Calculated properties

Compound & Space group & System & Functional & Volume [A^3/atom] & measured \\
\hline
Ta2AgCu intermetallic & P4mm & - & LAK & 17.3 & - \\
CdZn3S2Se2 & Amm2 & - & r²SCAN & 22.5 & - \\
SrMn2P2 & P-3m1 & - & GGA-PBEsol & 17.3 & - \\
AlZr3 intermetallic & P-6m2 & - & MS-PBEl & 22.0 & AlZr3 (Pm-3m): volume 21.18 Å³/atom (diffraction) \\
Sn3Si6C & Imm2 & - & GGA-PBEsol & 21.5 & - \\
cesium thallium indium fluoride (Cs2TlInF6) & Fm-3m & - & MACE-MPA-0 (machine-learned potential) & 22.4 & - \\
Mg2In3 & R-3m & - & r²SCAN & 23.8 & - \\
Ge5S2Se2Te & R3m & - & PET-OMat-S (machine-learned potential) & 23.6 & - \\
NaCl-type RbI & - & - & GGA-PBEsol & 48.6 & volume 49.21 Å³/atom (diffraction) \\
beryllium cadmium selenide (BeCd3Se4) & P-43m & - & MACE-MPA-0+D3(BJ) (machine-learned potential) & 25.2 & - \\
SrPd2Al3 intermetallic & P6/mmm & - & r²SCAN+rVV10 & 18.7 & - \\
PbGe2Si5 & Cm & - & HSE & 22.7 & - \\
Rb2AgZrOF5 & I4mm & - & sX-LDA & 16.7 & - \\
hafnium germanide (Hf2Ge) & I4/mcm & - & LDA & 18.3 & - \\
yttrium aluminum nitride (YAlN2) & P3m1 & - & GGA-PBEsol & 14.1 & - \\
lanthanum cadmium oxide (La2CdO2) & Fmmm & - & HSE & 22.9 & - \\
Rh2In3 intermetallic & P-3m1 & at 16 GPa & HSE & 17.3 & - \\
SrHfIr2Al intermetallic & I-4m2 & - & PBEsol+SOC & 20.3 & - \\
tantalum selenide (TaSe2) & R-3m & - & optB88-vdW & 23.2 & TaSe2 (P63/mmc): volume 21.75 Å³/atom (diffraction) \\
NaCO3 & R-3c & - & GGA-PBEsol & 12.8 & - \\
gold bismuth sulfide (Au3BiS4) & I-42m & - & MS1 & 24.1 & - \\
BaZnGa3 intermetallic & I4mm & - & LDA & 20.6 & - \\
calcium magnesium nitride (Ca2MgN2) & C2/m & - & MACE-MPA-0 (machine-learned potential) & 17.4 & - \\
Cu2HgGeSSe3 & Cm & at 2 GPa & r²SCAN & 21.7 & - \\